Calculated properties

We ran DD-RSH-CAM on BaCdBiH (P3m1) and found that its calculated band-gap energy is 0.89 eV.
We ran HSE06 on In5GaP5As (Pmm2) (lattice fixed to that of In5GaP5Sb) and found that its calculated band-gap energy is 0.99 eV.
We ran DD-r2SCANH on BaSrSn2S4 (P2/m) (lattice fixed to that of BaSrSn2Se4) and found that its calculated band-gap energy is 2.25 eV.
When FrYSe2 (R-3m) ([11-20] axis strained uniaxially by +0.8%) is calculated with ωB97X, the calculated band-gap energy is 7.04 eV.
When LaTi2Si2C (P4/mmm) (lattice fixed to that of LaV2Si2C) is calculated with PBEsol, the calculated band-gap energy is 0.00 eV.
When Hf2NbV5S12 (P1) ((001) biaxial strain, ε∥ = +3.6%, ε⊥ = 0) is calculated with PBEsol, the calculated band-gap energy is 0.46 eV.
We ran r²SCAN on Zn2SnSiN4 (Pm) and found that its calculated band-gap energy is 0.27 eV.
We ran RS-DDH+SOC on SrGa2H6 (R3m) (lattice fixed to that of RaGa2H6) and found that its calculated band-gap energy is 3.79 eV.
We ran N12 on PbSnO3 (Cmcm) and found that its calculated band-gap energy is 2.07 eV. Experimentally, PbSnO3 (Fd-3m) has a band gap of 2.8 eV (powder, UV-vis diffuse reflectance).
We ran LDA on MgSiO3 (R32) and found that its calculated band-gap energy is 5.36 eV. In experiments on MgSiO3 (enstatite, Pbca), the band gap is 8.8 eV (300 K, normal-incidence specular reflectance).
We ran HSE06 on Cs3TaS4 (I-43m) (on the lattice of Tl3TaS4) and found that its calculated band-gap energy is 3.65 eV.
When Ga7PSb6 (I-4m2) (lattice fixed to that of Al7PSb6) is calculated with M06-2X (remark: doubtful), the calculated band-gap energy is 2.92 eV.
We ran HSE06 on Au7Cu (Fm-3m) and found that its calculated band-gap energy is 0.00 eV.
We ran DD-RSH-CAM on Cs4AuHCl2 (P2/m) ([010] axis strained uniaxially by +1.5%) and found that its calculated band-gap energy is 4.93 eV.
We ran HSE06 on VCoSi (F-43m) and found that its calculated band-gap energy is 1.42 eV.
We ran HSE06 on Sr2TiPtO6 (I4/m) and found that its calculated band-gap energy is 2.64 eV.
When LaPtI (P-3m1) is calculated with HSE06+D3(BJ), the calculated band-gap energy is 1.37 eV.
We ran SG4 on TaRu (Pmmn) (on the lattice of MoRu) and found that its calculated band-gap energy is 0.00 eV.
When La2CdCu (Amm2) is calculated with r2SCAN+D3(BJ)-ATM+SOC, the calculated band-gap energy is 0.00 eV.
When CuAg3Si2Se6 (P1) is calculated with HSE06, the calculated band-gap energy is 1.57 eV.
When Ga6P2As3Sb (P-4m2) (+3% biaxial strain in the (001) plane) is calculated with B3PW91, the calculated band-gap energy is 1.29 eV.
We ran HSE06 on SrCaAuAl (Amm2) (lattice fixed to that of SrCaAuZn) and found that its calculated band-gap energy is 0.00 eV.
When Ga4TeSeS2 (Cm) is calculated with revPBE0+SOC, the calculated band-gap energy is 2.43 eV.
When rhombohedral BaTiO3 (R3m) is calculated with LDA, the calculated band-gap energy is 2.14 eV. Experimentally, BaTiO3 (P4mm) has a band gap of 3.05 eV (ceramic, 298 K).